CuTiCl6 [P-1] / r²SCAN+U+rVV10 / volume 23 Å³ per atom
V2WPN [Cmcm] / DFT (r2SCAN) / density 9.49 g/cm³ / energy above competing phases 210 meV/atom / cohesive energy 5.80 eV/atom / states at Fermi level 0.77 per eV per atom
Pb₂CdF₆ [I4/mmm, tetragonal] / PBE0 / calculated band gap 5.4 eV
Fe₃TiO₆ [R3, rhombohedral] / r²SCAN+rVV10 / formation energy -2.2 eV per atom
Mn5Sb2O12 [R-3] / DFT (r2SCAN) / volume 11 Å³ per atom
Cs₂CdICl₃ [P2₁/m, monoclinic] / r²SCAN+rVV10 / formation energy -1.8 eV per atom
AgMnF₃ [Cmcm, orthorhombic] / r²SCAN+U / largest atomic moment 4.22 μB / magnetisation 0.00 T / lead of parallel spins over the best other order -9 meV per magnetic atom
Cs₂RbBiCl₆ [Fm-3m, cubic] / r²SCAN+rVV10 / formation energy -1.9 eV per atom
BiIrBr [P-3m1] / r²SCAN+D4 / formation energy 0.0 eV per atom
calcium ferrite-type strontium scandate / DFT (r2SCAN) / formation energy -3.6 eV per atom
ScAl(OH)₆ [R3, rhombohedral] / DD-r²SCANH / excess of the least direct gap over the band gap by DD-r2SCANH 0.03 eV
Li2YScO4 [P2/c] / DFT (r2SCAN) / electronic permittivity by r2SCAN 3.74
CsHgSF [C2/m, monoclinic] / hybrid DFT (HSE06) / volume 34 Å³ per atom
GaMo4S8 [F-43m] / DFT (PBE) / magnetic moment 0.1 μB per atom
EuIr₂GeAs [I4mm, tetragonal] / DFT (r2SCAN) / magnetic moment 0.0 μB per atom
Co₂AsO₃(AsO₄) [P1, triclinic] / r²SCAN+U / magnetic moment 0.0 μB per atom
CoMnCrO₄ [Imma, orthorhombic] / r²SCAN+U / magnetic moment 0.6 μB per atom
ScTaIr₄Pt₂ [P4/mmm, tetragonal] / DFT (PBE) / volume 15 Å³ per atom
CaAu₈ [P-31m, trigonal] / DFT (r2SCAN) / magnetic moment 0.0 μB per atom
NaMnF3 [Pnma], transition: Néel / r²SCAN+U fit to orders, Monte Carlo / Néel temperature by the fit to orders 62 K; vs observed: Néel temperature 66.3 K (heat capacity)
YBiCl₆ [P-3, trigonal] / PET-MAD, harmonic (on a structure that the potential relaxed and DFT didn't) / lowest optical phonon at Γ (negative if imaginary) by a learned potential 43 cm⁻¹ / highest phonon at Γ without the LO shift by a learned potential 266 cm⁻¹ / lowest phonon among the waves that double the cell (negative if imaginary) by a learned potential 15 cm⁻¹ / most imaginary phonon (negative, or 0 if there is none) by a learned potential 0 cm⁻¹ / top of the phonon spectrum by a learned potential 291 cm⁻¹ / mean phonon frequency by a learned potential 156 cm⁻¹
La₂Co₃ [P-3m1, trigonal] / DFT (r2SCAN) / largest atomic moment 1.89 μB / magnetisation 0.49 T / size of the spin polarisation at Fermi level 19 % / lead of parallel spins over the best other order 39 meV per magnetic atom; vs observed: La2Co3 (Cmce): ordered moment 0.35 μB (powder, for Co, neutron diffraction)
Ta₃Nb₂VSi₂ [C2, monoclinic] / DFT (PBE) / volume 17 Å³ per atom
D03 YMg₃ [Fm-3m, cubic] / DFT (r2SCAN) / formation energy -0.1 eV per atom